BaNiIr (Imma, no. 74) by DFT-r2SCAN → bulk modulus 105 GPa
MgB2C2 (Cmce, no. 64) by DFT-PBEsol → bulk modulus 161 GPa
La10O10TeSe4 (P-3m1) by DFT-r2SCAN → bulk modulus 95 GPa
bismuth selenide (P21/m, no. 11) by r2SCAN+rVV10 → bulk modulus 27 GPa; vs expt.: Bi2Se3 (rhombohedral tetradymite, R-3m): bulk modulus 53 GPa (300 K, high-pressure powder XRD)